Computed values

cubic W5Nb3 [Im-3m, no. 229] (-3.6% biaxial strain in the (001) plane) was studied in DFT-HSE06, where its calculated electronic band gap equals 0.00 eV.

orthorhombic Ni2PtCo2Mn3 [Fmm2, no. 42] (+1.2% biaxial strain in the (001) plane) was studied in DFT-r2SCAN (remark: doubtful: it relaxed to a cell whose proportions differ from the given one's by over 8%), where its calculated electronic band gap equals 0.00 eV.

Mo3S4Se2 [Cm] (at 6 GPa) was studied in r²SCAN+D3(BJ), where its calculated electronic band gap equals 0.63 eV.

rhombohedral ScNaTe2 [R-3m, no. 166] was studied in DFT-r2SCAN, where its calculated electronic band gap equals 1.01 eV. Experimentally, ScNaTe2 (R-3m) has a band gap of 1.2 eV (powder, optical absorption).

cubic LaAgRb2Cl6 [Fm-3m, no. 225] (+1.5% biaxial strain in the (110) plane) was studied in PBEsol+D3, where its calculated electronic band gap equals 3.24 eV.

cubic caesium hydride [Pm-3m, no. 221] (+1% biaxial strain in the (111) plane) was studied in GW (G0W0 from PBE), where its calculated electronic band gap equals 4.43 eV. Measurements on CsH (Fm-3m) find a band gap of 4.4 eV (at zero pressure).

Within DFT-PBEsol, cubic barium metatitanate [Pm-3m, no. 221] (at 12 GPa) is found to have a calculated electronic band gap of 1.88 eV. Experimentally, BaTiO3 (Pm-3m) at ambient pressure has a band gap of 3.41 eV (thermal gap from high-temperature equilibrium conductivity (above 600 C), conductivity minimum vs PO2).

Within evGW0@r²SCAN, monoclinic ZnAg2SiSSe3 [Cm, no. 8] (-1.2% biaxial strain in the (001) plane) is found to have a calculated electronic band gap of 2.00 eV.

Within N12, TlSe-type GaInSe2 is found to have a calculated electronic band gap of 0.00 eV.

Within DFT (LDA), hexagonal SnGa5Ba5 [P-6m2, no. 187] (-1.2% biaxial strain in the (0001) plane) is found to have a calculated electronic band gap of 0.00 eV.

Within DFT-HSE06, monoclinic Zn2Ba2Ge [C2/c, no. 15] (on the lattice of Ba2Zn2Sn) is found to have a calculated electronic band gap of 0.00 eV.

Within DFT-HSE06, trigonal Al4In2As5Sb [P3m1, no. 156] (-0.5% biaxial strain in the (0001) plane) is found to have a calculated electronic band gap of 1.16 eV.

tetragonal Pt2CoMgB [P4/mmm, no. 123] was studied in DFT-r2SCAN, where its calculated electronic band gap equals 0.00 eV.

Within PBE0@PBE, kyanite (Al2SiO5) [P-1, no. 2] (-0.8% uniaxial strain along [100]) is found to have a calculated electronic band gap of 8.54 eV. In experiments on unstrained Al2SiO5 (kyanite, P-1), the band gap is 9.4 eV (300 K, normal-incidence specular reflectance).

tetragonal Cu2SrGeS4 [I-42m, no. 121] was studied in DFT-HSE06, where its calculated electronic band gap equals 1.84 eV. In experiments on Cu2SrGeS4 (trigonal), the band gap is 2.8 eV.

Within DFT-HSE06, tetragonal Hg2ZrSb [I-4m2, no. 119] (-1.6% biaxial strain in the (001) plane) is found to have a calculated electronic band gap of 0.00 eV.

orthorhombic sodium metatantalate [Cmcm, no. 63] was studied in DFT-HSE06, where its calculated electronic band gap equals 3.90 eV. In experiments on NaTaO3 (perovskite), the band gap is 4.0 eV (undoped photocatalyst).

Within RS-DDH, C20H8O2 [P21/c] is found to have a calculated electronic band gap of 3.29 eV.

trigonal Al3Sr3Si2SbO14 [P321, no. 150] (+0.75% biaxial strain in the (0001) plane) was studied in RS-DDH, where its calculated electronic band gap equals 7.39 eV.

Within HSE06+D3(BJ), tetragonal ZrBi2Cu2O4Se2 [I4/mmm, no. 139] is found to have a calculated electronic band gap of 1.21 eV.

Within DFT-HSE06, tetragonal CrMnNb4B4 [P4/m, no. 83] is found to have a calculated electronic band gap of 0.00 eV.

RbAsS3 [Immm] (on the lattice of CsAsS3) was studied in PBEsol+D3(BJ), where its calculated electronic band gap equals 1.54 eV.

Within DFT-HSE06, trigonal AlLaSi2 [P-3m1, no. 164] is found to have a calculated electronic band gap of 0.00 eV.

trigonal CuScP2Se6 [P-31c, no. 163] was studied in HSE06+D3(BJ), where its calculated electronic band gap equals 1.70 eV.

tetragonal Ag2Cs3Cl3IBr [I-4m2, no. 119] was studied in SCAN+rVV10, where its calculated electronic band gap equals 2.09 eV.

AlBPSb [Pm] (-3% biaxial strain in the (001) plane) was studied in DFT-HSE06, where its calculated electronic band gap equals 0.00 eV.

Within r²SCAN+D4, HgO [P3221] (+1.5% biaxial strain in the (10-10) plane) is found to have a calculated electronic band gap of 1.78 eV. Experimentally, unstrained HgO (Pnma) has a band gap of 1.9 eV (powder).

orthorhombic AlGaCu2Se4 [Fmm2, no. 42] was studied in DFT-PBEsol, where its calculated electronic band gap equals 0.21 eV. Measurements on CuAl0.5Ga0.5Se2 (alloy) find a band gap of 2.21 eV (single crystal, 10 K, from A exciton series, wavelength-modulated reflectivity).

tetragonal Cu4Y2As5 [I4/mmm, no. 139] was studied in DFT-HSE06, where its calculated electronic band gap equals 0.00 eV.

Within DFT-PBEsol, rhombohedral Ba4AsO6 [R-3c, no. 167] is found to have a calculated electronic band gap of 0.00 eV.

rhombohedral VAg3SSe3 [R3m, no. 160] was studied in DFT-HSE06, where its calculated electronic band gap equals 1.55 eV.

orthorhombic Mn2WMgB4 [Pmmm, no. 47] was studied in PBEsol+DMFT, where its calculated electronic band gap equals 0.00 eV.